Simulation summary

formula	symmetry	case	functional	remark	result	experiment
Ge1 Se1	#166	-	LDA	without LO-TO splitting	ω_max(Γ) 251 cm^-1	Ge1 Se1 (gamma, hexagonal layered, P63mc): highest zone-centre phonon = 269 cm⁻¹ (Raman spectroscopy)
intermetallic Nb2MoAu	#225	-	PBEsol	doubtful: the cell is unstable against strain in DFT	elastic modulus C11 202.7 GPa; elastic modulus C12 221.0 GPa; elastic modulus C44 71.06 GPa	-
niobium tungsten vanadium carbide (Nb2W2VC5)	#156	-	PBEsol	-	bulk modulus B 331 GPa	-
Be1 Cd4 S1 Se4	#44	-	PET-OMAD-S (machine-learned potential)	without LO-TO splitting	ω_max(Γ) 467 cm^-1	-
intermetallic Zr4CuAg	#123	on the lattice of Zr4AuAg	r2SCAN	-	average nearest-neighbor distance 2.988 Å; average distance from the Cu site to its 12 nearest neighbors 3.025 Å	-
Y2PdZnO6	R-3	-	r2SCAN	-	computed smallest valence-to-conduction band gap at the same k-point 2.033 eV	-
InGaAlBAs4	I-4	-	PBEsol	-	computed smallest valence-to-conduction band gap at the same k-point 0.878 eV	-
gadolinium iron silicide (GdFe2Si2)	#139	-	LDA+U	-	magnetization M 1.4 μB per atom	-
intermetallic CoPdSn2	#164	-	LDA	-	N(E) within ~0.2 eV of E_F 0.546 states/eV per atom; average v_F 6.282 10⁵ m/s	-
Al1 As1 B2 Ga1 N3	#6	-	HSE06	-	average electron effective mass 0.29 mₑ	-
intermetallic Ag3In	#187	-	PET-OMAD-S (machine-learned potential)	-	arithmetic mean of the Voigt and Reuss shear moduli 28.10 GPa; Young's modulus E in the Hill approximation 76.30 GPa; elastic modulus C11 118.8 GPa; elastic modulus C12 77.07 GPa; elastic modulus C13 67.76 GPa; elastic modulus C33 143.3 GPa	Ag3In (alloy, P63/mmc): Young's modulus = 82.3 GPa (303 K, nanoindentation)
Mg2ZnO3	P4/nmm	-	HSE06	-	computed smallest valence-to-conduction band gap at the same k-point 4.931 eV	-
intermetallic HfCu2Al	#225	on the lattice of TiCu2Al	PBEsol	-	frequency of the lowest Γ-point optical mode (negative values denote imaginary frequencies) 170.0 cm^-1; λ_e-ph 0.297; conduction-electron mean free path at 300 K 9.922 nm	-
intermetallic YAu5	#189	-	HSE06	-	bulk modulus B 117 GPa	-
Au3InSnBi	R3	+3.6% shear strain between [11-20] and [1-100]	HISS+SOC	-	N(E) within ~0.2 eV of E_F 0.299 states/eV per atom; strain energy 0.824 meV per atom; tangential stress 0.297 GPa	-
Cu2 Mg1 Se3 Sn1 Te1	#8	-	r2SCAN	-	volume per atom 25 A^3/atom	-
VSn3O8	Immm	-	HSEsol	-	average electron effective mass 1.89 mₑ	-
CrMn2Ni	Fm-3m	+2.4% biaxial strain in the (001) plane	PBEsol+SOC	doubtful	magnetization M 1.0 μB per atom	-
intermetallic BaAu	#194	-	PBEsol	-	elastic modulus C13 25.38 GPa; elastic modulus C33 83.26 GPa; elastic modulus C44 14.12 GPa; direction-averaged Drude plasma frequency 3.842 eV; intraband plasma frequency ω_p (E ∥ ab) 2.933 eV; intraband plasma frequency ω_p (E ∥ c) 5.203 eV	-
TiHfSSe3	P3m1	at 1 GPa	rVV10	without LO-TO splitting	ω_max(Γ) 309 cm^-1	-
lead oxide (Pb3O4)	#55	+3% uniaxial strain along [010]	r2SCAN	-	distance from oxygen to the furthest atom in its first coordination sphere 2.560 Å; mean ε_trans -0.557 %	-
intermetallic Y2Zr3Zn2	#160	-	r2SCAN+SOC	doubtful: it includes the strain energy of another functional's geometry	E_f -0.2 eV/atom	-
MnFe3Al6	Amm2	-	AM05	-	N(E) within ~0.4 eV of E_F 0.800 states/eV per atom; near-E_F spin polarization -37.74 %; largest local spin magnetic moment μ_spin 1.497 Bohr magnetons	-
lead tin telluride (Pb3SnTe4)	#123	-	LDA	doubtful: it includes the strain energy of another functional's geometry	E_f -0.3 eV/atom	-